Simulation summary

cubic yttrium monosulfide (YS) (Fm-3m), lattice fixed to that of YSe
functional: DFT-PBEsol
C44: 20.60 GPa
direction-averaged Drude plasma frequency: 6.246 eV
product of resistivity and electron mean free path, averaged over directions: 10.79 10⁻¹⁶ Ω m²
ν_VRH: 0.264
longitudinal sound speed in the polycrystalline material: 4.806 km s⁻¹
transverse elastic wave velocity in the polycrystal: 2.724 km s⁻¹
experimental value: unstrained YS (Fm-3m): C44 = 30 GPa; unstrained YS (NaCl type, Fm-3m): Poisson's ratio = 0.284 (polycrystal), longitudinal speed of sound = 5794 m/s (polycrystal), transverse speed of sound = 3181 m/s (polycrystal)

Ta2NbN3 (P-6m2)
functional: PET-OMAD-S (machine-learned potential)
C44: 184.6 GPa
ν_VRH: 0.238
longitudinal sound speed in the polycrystalline material: 6.646 km s⁻¹
transverse elastic wave velocity in the polycrystal: 3.896 km s⁻¹
θD from elastic constants: 584.5 K

tetragonal Rb2HgO2 (I4/mmm)
functional: PET-OMAD-S (machine-learned potential)
C44: 9.51 GPa
ν_VRH: 0.304
longitudinal sound speed in the polycrystalline material: 2.801 km s⁻¹
transverse elastic wave velocity in the polycrystal: 1.486 km s⁻¹
θD from elastic constants: 171.5 K

cubic zinc telluride (ZnTe) (F-43m), P = 0.5 GPa
functional: DFT-PBEsol
C44: 32.50 GPa
ν_VRH: 0.306
longitudinal sound speed in the polycrystalline material: 3.865 km s⁻¹
transverse elastic wave velocity in the polycrystal: 2.044 km s⁻¹
θD from elastic constants: 224.9 K
experimental value: ZnTe (F-43m) at ambient pressure: C44 = 31.2 GPa (300 K), Poisson's ratio = 0.3, longitudinal speed of sound = 3.8 km/s (298 K); ZnTe (zincblende, F-43m) at ambient pressure: Debye temperature = 223 K (from elastic constants, low-temperature limit)

hexagonal lutetium (Lu) (P6_3/mmc), P = 0.5 GPa
functional: PET-OMAD-S (machine-learned potential)
C44: 22.28 GPa
ν_VRH: 0.265
longitudinal sound speed in the polycrystalline material: 2.816 km s⁻¹
transverse elastic wave velocity in the polycrystal: 1.593 km s⁻¹
θD from elastic constants: 176.3 K
experimental value: Lu (P63/mmc) at ambient pressure: Poisson's ratio = 0.261 (298 K), longitudinal speed of sound = 2.765 km/s (293 K), transverse speed of sound = 1.574 km/s (293 K); Lu (hcp, P63/mmc) at ambient pressure: C44 = 26.79 GPa (single crystal, 300 K, adiabatic), Debye temperature = 185 K

tetragonal hafnium silicate (HfSiO4) (I4_1/amd)
functional: PET-OMAD-S (machine-learned potential)
C44: 109.0 GPa
ν_VRH: 0.292
longitudinal sound speed in the polycrystalline material: 7.236 km s⁻¹
transverse elastic wave velocity in the polycrystal: 3.924 km s⁻¹
θD from elastic constants: 591.3 K

stishovite (silica) (P4_2/mnm), P = 16 GPa
functional: PET-OMAD-S (machine-learned potential)
C44: 266.8 GPa
ν_VRH: 0.239
longitudinal sound speed in the polycrystalline material: 12.19 km s⁻¹
transverse elastic wave velocity in the polycrystal: 7.138 km s⁻¹
θD from elastic constants: 1205 K
experimental value: SiO2 (P42/mnm) at ambient pressure: Poisson's ratio = 0.217 (single crystal, Hill average of measured single-crystal constants); SiO2 (stishovite (rutile structure), P42/mnm) at ambient pressure: C44 = 252 GPa (298 K); SiO2 (stishovite, P42/mnm) at ambient pressure: longitudinal speed of sound = 11.7 km/s (298 K, isotropic average from elastic moduli), transverse speed of sound = 7.16 km/s (300 K), Debye temperature = 1152 K (298 K)

cubic gold (Au) (Fm-3m)
functional: DFT (LDA)
C44: 38.65 GPa
ν_VRH: 0.437
longitudinal sound speed in the polycrystalline material: 3.426 km s⁻¹
transverse elastic wave velocity in the polycrystal: 1.144 km s⁻¹
θD from elastic constants: 152.1 K
experimental value: C44 = 42 GPa (cubic, single crystal, 296.5 K), Poisson's ratio = 0.42 (fcc, as drawn), longitudinal speed of sound = 3240 m/s, or 3.24 km/s (293 K, hard drawn), transverse speed of sound = 1.2 km/s (polycrystal, 295 K), Debye temperature = 165 K (low-temperature value)

cubic aluminum (Al) (Fm-3m), P = 5 GPa
functional: DFT-PBE
C44: 47.89 GPa
ν_VRH: 0.315
longitudinal sound speed in the polycrystalline material: 7.394 km s⁻¹
transverse elastic wave velocity in the polycrystal: 3.841 km s⁻¹
θD from elastic constants: 512.5 K
experimental value: Al (Fm-3m) at ambient pressure: C44 = 28 GPa (single crystal, 300 K), longitudinal speed of sound = 6.42 km/s (approximate), transverse speed of sound = 3.08 km/s (293 K, isotropic solid), Debye temperature = 428 K (compiled low-temperature limit); Al (fcc, Fm-3m) at ambient pressure: Poisson's ratio = 0.35

rhombohedral copper gallium sulfide (CuGaS2) (R-3m)
functional: MACE-MPA-0 (machine-learned potential)
C44: 7.80 GPa
ν_VRH: 0.371

trigonal ordered Si0.5Sn0.5 (P3m1)
functional: PET-OMAD-S (machine-learned potential)
C44: 24.28 GPa
ν_VRH: 0.292
Vickers hardness predicted by an empirical model: 4.181 GPa
longitudinal sound speed in the polycrystalline material: 4.559 km s⁻¹
transverse elastic wave velocity in the polycrystal: 2.471 km s⁻¹
θD from elastic constants: 274.1 K

tetragonal CaCu2Si2 (I4/mmm)
functional: PET-OMAD-S (machine-learned potential)
C44: 71.28 GPa
ν_VRH: 0.239
longitudinal sound speed in the polycrystalline material: 6.120 km s⁻¹
transverse elastic wave velocity in the polycrystal: 3.582 km s⁻¹
θD from elastic constants: 472.2 K

CsCl-type CaPd (Pm-3m)
functional: DFT-PBE
C44: 26.42 GPa
direction-averaged Drude plasma frequency: 4.679 eV
product of resistivity and electron mean free path, averaged over directions: 16.83 10⁻¹⁶ Ω m²
ν_VRH: 0.333
longitudinal sound speed in the polycrystalline material: 3.894 km s⁻¹
transverse elastic wave velocity in the polycrystal: 1.949 km s⁻¹

trigonal WMoBSi (P3m1)
functional: PET-MAD-S 1.6 (machine-learned potential)
C44: 206.5 GPa
ν_VRH: 0.255
longitudinal sound speed in the polycrystalline material: 6.431 km s⁻¹
transverse elastic wave velocity in the polycrystal: 3.686 km s⁻¹
θD from elastic constants: 518.4 K

TiSiC2 (P3m1)
functional: MACE-MPA-0 (machine-learned potential)
C44: 59.48 GPa
ν_VRH: 0.342
longitudinal sound speed in the polycrystalline material: 8.000 km s⁻¹
transverse elastic wave velocity in the polycrystal: 3.918 km s⁻¹
θD from elastic constants: 577.1 K

tetragonal VTaNbC3 (I4mm)
functional: PET-OMAD-S (machine-learned potential)
C44: 124.7 GPa
ν_VRH: 0.260
longitudinal sound speed in the polycrystalline material: 7.250 km s⁻¹
transverse elastic wave velocity in the polycrystal: 4.127 km s⁻¹
θD from elastic constants: 626.0 K

rhombohedral tin telluride
functional: DFT-PBEsol
C44: 50.67 GPa
ν_VRH: 0.231
longitudinal sound speed in the polycrystalline material: 3.655 km s⁻¹
transverse elastic wave velocity in the polycrystal: 2.162 km s⁻¹
θD from elastic constants: 226.7 K
experimental value: SnTe (Fm-3m): Poisson's ratio = 0.267 (isotropic average of measured elastic constants), longitudinal speed of sound = 3250 m/s, or 3.25 km/s (ultrasonic pulse echo), transverse speed of sound = 1750 m/s (ultrasonic pulse echo); SnTe (phase not stated): Debye temperature = 132 K (85 to 250 K, from 119Sn recoil-free fraction, Debye model, Mössbauer recoil-free fraction)

InAuCuSn (P3m1)
functional: PET-MAD-S 1.6 (machine-learned potential)
C44: 33.06 GPa
ν_VRH: 0.394

cubic Li2RhGa (F-43m)
functional: DFT-PBEsol
C44: 64.96 GPa
ν_VRH: 0.313
longitudinal sound speed in the polycrystalline material: 4.901 km s⁻¹
transverse elastic wave velocity in the polycrystal: 2.557 km s⁻¹
θD from elastic constants: 362.7 K

trigonal PdPtSn2 (P-3m1)
functional: PET-OMat-S (machine-learned potential)
C44: 50.57 GPa
ν_VRH: 0.362
longitudinal sound speed in the polycrystalline material: 3.757 km s⁻¹
transverse elastic wave velocity in the polycrystal: 1.747 km s⁻¹
θD from elastic constants: 213.0 K

trigonal Ti3CN2 (P-3m1)
functional: PET-MAD-S 1.6 (machine-learned potential)
C44: 189.0 GPa
ν_VRH: 0.230
longitudinal sound speed in the polycrystalline material: 9.546 km s⁻¹
transverse elastic wave velocity in the polycrystal: 5.654 km s⁻¹
θD from elastic constants: 871.5 K

hexagonal mercury (Hg) (P6/mmm)
functional: DFT-PBEsol
C44: -0.97 GPa

CuPt-type In0.5Ga0.5P
functional: PET-OMAD-S (machine-learned potential)
C44: 29.93 GPa
ν_VRH: 0.291
Vickers hardness predicted by an empirical model: 5.125 GPa
longitudinal sound speed in the polycrystalline material: 5.064 km s⁻¹
transverse elastic wave velocity in the polycrystal: 2.747 km s⁻¹
θD from elastic constants: 322.0 K

B2 ScRu
functional: DFT-PBEsol
C44: 47.91 GPa
ν_VRH: 0.337
longitudinal sound speed in the polycrystalline material: 5.535 km s⁻¹
transverse elastic wave velocity in the polycrystal: 2.745 km s⁻¹
θD from elastic constants: 364.7 K

tetragonal TaIrNiAl (P4mm)
functional: SevenNet-0 (machine-learned potential)
remark: doubtful: it relaxed to a cell whose proportions differ from the given one's by over 8%
C44: 67.84 GPa
ν_VRH: 0.378
longitudinal sound speed in the polycrystalline material: 4.123 km s⁻¹
transverse elastic wave velocity in the polycrystal: 1.829 km s⁻¹
θD from elastic constants: 254.4 K

delafossite CuAlO2 (R-3m)
functional: PET-OMAD-S (machine-learned potential)
C44: 33.41 GPa
ν_VRH: 0.313
longitudinal sound speed in the polycrystalline material: 7.415 km s⁻¹
transverse elastic wave velocity in the polycrystal: 3.866 km s⁻¹
θD from elastic constants: 599.4 K

tetragonal B3N2P (I-4m2)
functional: PET-OMAD-S (machine-learned potential)
C44: 282.5 GPa
ν_VRH: 0.154
Vickers hardness predicted by an empirical model: 35.27 GPa
longitudinal sound speed in the polycrystalline material: 13.08 km s⁻¹
transverse elastic wave velocity in the polycrystal: 8.360 km s⁻¹
θD from elastic constants: 1393 K

Ga2AlPSb2 (I-4m2)
functional: PET-OMat-S (machine-learned potential)
C44: 40.34 GPa
ν_VRH: 0.242
Vickers hardness predicted by an empirical model: 4.931 GPa
longitudinal sound speed in the polycrystalline material: 4.599 km s⁻¹
transverse elastic wave velocity in the polycrystal: 2.682 km s⁻¹
θD from elastic constants: 295.7 K

hexagonal KSnP (P6_3mc)
functional: PET-OMAD-S+D3(BJ) (machine-learned potential)
C44: 22.38 GPa
ν_VRH: 0.271
longitudinal sound speed in the polycrystalline material: 3.917 km s⁻¹
transverse elastic wave velocity in the polycrystal: 2.197 km s⁻¹
θD from elastic constants: 242.2 K

In2AlSbAs2 (I-4m2)
functional: DFT-PBEsol
C44: 33.32 GPa
ν_VRH: 0.294
Vickers hardness predicted by an empirical model: 3.950 GPa
longitudinal sound speed in the polycrystalline material: 4.161 km s⁻¹
transverse elastic wave velocity in the polycrystal: 2.248 km s⁻¹
θD from elastic constants: 245.3 K

matlockite (PbFCl) (P4/nmm)
functional: PET-OMAD-S (machine-learned potential)
C44: 18.92 GPa
ν_VRH: 0.338
longitudinal sound speed in the polycrystalline material: 3.315 km s⁻¹
transverse elastic wave velocity in the polycrystal: 1.639 km s⁻¹
θD from elastic constants: 202.3 K

trigonal ScYAlN3 (P3m1)
functional: PET-MAD-S 1.6 (machine-learned potential)
C44: 129.6 GPa
ν_VRH: 0.234
longitudinal sound speed in the polycrystalline material: 8.432 km s⁻¹
transverse elastic wave velocity in the polycrystal: 4.967 km s⁻¹
θD from elastic constants: 728.8 K